First-principles data

At the HSEsol level, BeZn₂MgTe₄ (space group P4̄2m) shows a total magnetic moment per atom of 0.00 μB/atom.
According to DFT (PBE), Rh₂LuB₂ (space group Fddd) has a ΔH_f of -0.63 eV atom⁻¹.
According to r2SCAN+rVV10, CrRbTe₂ (space group P3̄m1) has a ΔH_f of -0.79 eV atom⁻¹.
At the r2SCAN meta-GGA level, NiCs₂SbP (space group P2₁/m) shows a volume per atom of 34.0 A^3/atom.
Measurements on GaAs0.5P0.5 (alloy, F-43m) find a band gap of 2.0 eV (300 K). At the HSE06 hybrid DFT level, CuPt-ordered GaAs₀.₅P₀.₅ shows a theoretical bandgap energy of 1.92 eV.
At the r2SCAN meta-GGA level, ScLaLi₂O₄ (space group I4̄m2) shows a volume per atom of 13.0 A^3/atom.
According to r2SCAN+rVV10, Tl₃KCl₄ (space group Im3̄m) has a ΔH_f of -1.47 eV atom⁻¹.
According to r2SCAN+U, RuNiF₇ (space group Imma) has a total magnetic moment per atom of 0.11 μB/atom.